Simulation summary

Experiment gives KUO3 (Pm-3m) an ordered moment of 0.2 μB (for U, roughly, at a low temperature, by neutron diffraction, on a powder).
Q: What does PBEsol+SOC give for KUO3 (Pm-3m) (remark: doubtful: the moment doesn't fit the electron count, so bands are partly filled on this k-mesh)?
A: The largest spin moment on one atom is 0.817 μB and the largest orbital moment on one atom, in size is 0.906 μB.

Task: estimate the LDA result for LiAg4Cu (Amm2) (remark: doubtful: it includes the strain energy of another functional's geometry).
Answer: energy of mixing from Ag5Cu and Li5Cu in the Amm2 structure -76.64 meV/atom

Q: What does HSE give for a rhenium-on-tin substitution in fluorite-type Sn2Pt (1 in every 16 substituted)?
A: The density of states within about 0.4 eV of the Fermi level is 0.310 states/eV per atom, the spin polarisation near the Fermi level is 10.82 %, the net spin moment of the cell is 2.91 μB and the largest spin moment on one atom is 2.516 μB.

Task: estimate the PBEsol+DMFT result for Pt4NbTa (Cmmm).
Answer: largest lasting moment of a d shell in the paramagnet 0.102 μB, largest instantaneous moment of a d shell 1.682 μB and mass enhancement of the quasiparticles 1.036

Task: estimate the HSE result for the (010) surface of Zn5Ni2La (Immm) (10.8-Å-thick slab).
Answer: density of states within about 0.2 eV of the Fermi level 0.409 states/eV per atom

Measurements on undoped Bi2SrO6 (P-31m) find an optical gap of 2.0 eV (diffuse reflectance).
Task: estimate the GGA-PBEsol result for a niobium-on-bismuth substitution in Bi2SrO6 (P-31m) (dopant: Nb, 16.7%) (remark: doubtful: two programs disagree under PBEsol).
Answer: calculated widest gap near the Fermi level 1.528 eV

Q: What does GGA-PBEsol give for a neutral Fe vacancy (site 1 of 6) in Fe14CoGe (Cmmm) (32-atom cell)?
A: The mean outward shift of the defect site's first shell of neighbours is -0.076 Å and the largest shift of a host atom is 0.089 Å.

Q: What does GGA-PBEsol give for a slab model of the (101) surface of YMg5 (film thickness ca. 13 Å, Miller indices {301} referred to the underlying tetragonal lattice)?
A: The density of states within about 0.2 eV of the Fermi level is 0.762 states/eV per atom.

Task: estimate the HSE result for a chlorine-on-boron substitution in dichromium boride (I4/mcm) (dopant: Cl, 25%).
Answer: density of states within about 0.4 eV of the Fermi level 0.568 states/eV per atom

Q: What does HSE give for a neutral arsenic vacancy defect (site 7 of 8) in AlIn7As8 (R3m) (supercell of 48 atoms) (remark: doubtful)?
A: The net spin moment of the cell is 1 μB.

Q: What does HSE give for Sc2Se (P63/mmc) (remark: doubtful: it includes the strain energy of another functional's geometry)?
A: The formation energy is -1.1 eV per atom.

Task: estimate the r2SCAN+D3(BJ)-ATM result for SrBa5S6 (C2/m) (remark: doubtful).
Answer: electron effective mass 0.44 electron masses

Task: estimate the mBJ result for an indium-on-zinc substitution (site 2 of 2) in SnZn2GeO6 (R3) (1 in every 8 substituted).
Answer: calculated widest gap near the Fermi level 2.745 eV and calculated gap between filled and empty levels 0.000 eV

As measured, bulk Li2ZrO3 (C2/c) has a smallest direct gap of 5.5 eV (powder, UV-vis diffuse reflectance).
Task: estimate the HSE result for the (100) surface of lithium zirconate (Cmmm) (10.5-Å-thick slab).
Answer: calculated smallest direct gap 4.317 eV

Task: estimate the GGA-PBEsol result for Mo4Ta5Hf (P4/mmm).
Answer: density of states within about 0.2 eV of the Fermi level 0.911 states/eV per atom, shear modulus (Hill average) 70.13 GPa, Young's modulus (Hill average) 189.4 GPa, elastic constant C11 351.0 GPa, elastic constant C12 153.5 GPa and elastic constant C13 146.4 GPa

Task: estimate the GGA-PBEsol result for PdInPb (Ima2).
Answer: calculated band gap 0.0 eV